Computed values

With CHGNet 0.3.0 (machine-learned potential), we obtain for MgCoF4 (Cmmm) an average volume per atom of 11.8 Å³/atom.

Calculations on InAlTe2 (P-6m2) with r2SCAN+D3(BJ) yield an average volume per atom of 33.6 Å³/atom.

With DFT (PBE), we obtain for Al3GaSb4 (P-43m) an average volume per atom of 30.2 Å³/atom.

Calculations on 3C-AlN with DFT-LDA yield an average volume per atom of 10.3 Å³/atom. In experiments on AlN (P63mc), the volume is 10.43 Å³/atom (diffraction).